r2SCAN+D4 run on orthorhombic KNa2CdH5 (Immm, orthorhombic) finished: volume = 14.5 Å³ per atom
PBEsol run on tetragonal KNbO3, -1% uniaxial strain along [001] finished: volume = 12.7 Å³ per atom; vs observed: unstrained KNbO3 (P4mm): volume 12.98 Å³/atom (diffraction)
vdW-DF run on monoclinic SrO2 (C2/c, monoclinic), at 2.5 GPa finished: volume = 15.6 Å³ per atom; vs observed: SrO2 (I4/mmm) at ambient pressure: volume 13.76 Å³/atom (diffraction)
AM05 run on orthorhombic ordered NaBr0.5Cl0.5 (Cmmm, orthorhombic) finished: volume = 35.1 Å³ per atom
r2SCAN+D3(BJ) run on orthorhombic ordered Ba0.75Ca0.25O (Cmmm, orthorhombic) finished: volume = 19.2 Å³ per atom
PBEsol run on tetragonal TaMo7 (P4/mmm, tetragonal) finished: volume = 15.6 Å³ per atom
PET-OMAD-S (machine-learned potential) run on BeCu2Br4 (I-42m) finished: volume = 23.0 Å³ per atom
r2SCAN run on LaY3O4F4 (I4mm) finished: volume = 14.0 Å³ per atom
r2SCAN run on monoclinic Ba2TlInSb2 (Cm, monoclinic) finished: volume = 38.5 Å³ per atom
MACE-MPA-0+D3(BJ) (machine-learned potential) run on orthorhombic ordered YSc0.5Ga0.5N2 (Pmmm, orthorhombic) finished: volume = 12.7 Å³ per atom
SG4 run on In2Ga2P3Sb (R3m) finished: volume = 24.7 Å³ per atom
rVV10 run on PbGeS2Se2 (C2/m) finished: volume = 23.6 Å³ per atom
PBEsol run on cubic ordered La3Sn0.5Si0.5C (Fm-3m, cubic) finished: volume = 26.6 Å³ per atom
r2SCAN+D3(BJ) run on γ-TiCu (P4/nmm), -1.5% biaxial strain in the (110) plane finished: volume = 13.5 Å³ per atom; vs observed: unstrained TiCu (P4/nmm): volume 14.22 Å³/atom (diffraction)
r2SCAN run on Ba3ZrSnPbO9 (P3m1) finished: volume = 14.9 Å³ per atom
PBEsol run on tetragonal TaVCu6Zn4 (I4/mmm, tetragonal), at 10 GPa finished: volume = 11.9 Å³ per atom
r2SCAN run on zinc-blende CdS, -0.75% uniaxial strain along [111] finished: volume = 25.4 Å³ per atom; vs observed: unstrained CdS (F-43m): volume 24.81 Å³/atom (diffraction)
r2SCAN+D3(BJ) run on tetragonal CsNaS (P4/nmm, tetragonal) finished: volume = 29.6 Å³ per atom; vs observed: volume 30.43 Å³/atom (diffraction)
SG4 run on tetragonal Y2S (P4/nmm, tetragonal) finished: volume = 25.0 Å³ per atom
HSE06 run on tetragonal HfNb3Ru2Zn2 (I4mm, tetragonal) finished: volume = 16.3 Å³ per atom
r2SCAN run on rhombohedral B5Bi2As2Sb (R3m, rhombohedral) finished: volume = 17.3 Å³ per atom
r2SCAN run on tetragonal Ca3SbBrCl2 (P4/mmm, tetragonal) finished: volume = 30.9 Å³ per atom
r2SCAN run on WMnMoAl (F-43m) finished: volume = 14.9 Å³ per atom
PET-OMAD-S (machine-learned potential) run on orthorhombic ordered Sc0.5Ga0.5N (Amm2, orthorhombic) finished: volume = 10.4 Å³ per atom